optB88-vdW run on YNi2B2 in Fddd finished: calculated band gap = 0.0 eV
PET-OMat-S (machine-learned potential) run on SrRu2SiP in I4mm finished: formation energy = -0.8 eV atom⁻¹
TASK run on Cu2CdSnO4 in C2 finished: magnetic moment per atom = 0.1 μB/atom
HSE06 hybrid DFT run on Cu2MnTiS4 in Fmm2, on the lattice of Cu2MnZrS4 finished: calculated band gap = 2.0 eV
PET-OMat-S (machine-learned potential) run on TiAu3 in Pmmn finished: minimum optical phonon frequency ω_min at the Γ point (imaginary modes negative) = 56.03 cm^-1
PET-OMAD-S (machine-learned potential) run on Pb2Mg2SSe3 in P3m1 finished: V/N = 30 Å³/atom
r2SCAN meta-GGA run on wurtzite GaAs in P63mc, -1.5% biaxial strain in the (11-20) plane finished: V/N = 22 Å³/atom [observed: unstrained GaAs (F-43m): volume = 22.59 Å³/atom (diffraction)]
r2SCAN meta-GGA run on Zr3Au3Zn3Al2Ga in P-1, on the lattice of Ti3Au3Zn3Al2Ga finished: DOS within ~0.4 eV of E_F = 0.411 states/eV per atom
PET-OMat-S (machine-learned potential) run on Sn2PbCdS4 in Cmmm finished: bulk modulus B_0 = 57 GPa
HSE06 hybrid DFT run on Ga2Al4P3Sb3 in P-4m2 finished: lattice constant a = 4.102 Å, c lattice constant = 17.48 Å, density = 3.984 g/cm^3, average nearest-neighbour interatomic distance = 2.471 Å, d_min(Ga–first shell) = 2.433 Å, distance from Ga to its farthest first-shell neighbor = 2.604 Å
DFT (PBEsol) run on PbTi4O9 in C2 finished: static dielectric constant ε_0 = 29
r2SCAN meta-GGA run on CsMg3ZnPAs2 in Pmm2, -1.5% biaxial strain in the (010) plane finished: electron effective mass = 0.33 m₀
DFT (PBEsol) run on TiV3In2Si2 in P3m1 finished: formation energy = 0.0 eV atom⁻¹
HSE06 hybrid DFT run on Gd2YMn4Sn4 in Immm (remark: not the ground state; doubtful: it includes the strain energy of another functional's geometry) finished: formation energy = -0.4 eV atom⁻¹
HSE06 hybrid DFT run on Ac2HfN2Se2 in I4/mmm finished: calculated band gap = 2.0 eV
r2SCAN meta-GGA run on HfTa2TiO8 in P2/m finished: reflectance at 589 nm = 4.045 %, n(589 nm) = 1.480, k (589 nm) = 0.138, n(193 nm) = 2.083, k (193 nm) = 1.223